{"compound": "zinc-blende FeN", "space_group": "F-43m", "method": "PET-OMat-S (machine-learned potential)", "volume [Å³/atom]": 9.4, "measured": "volume 9.99 Å³/atom (diffraction)"}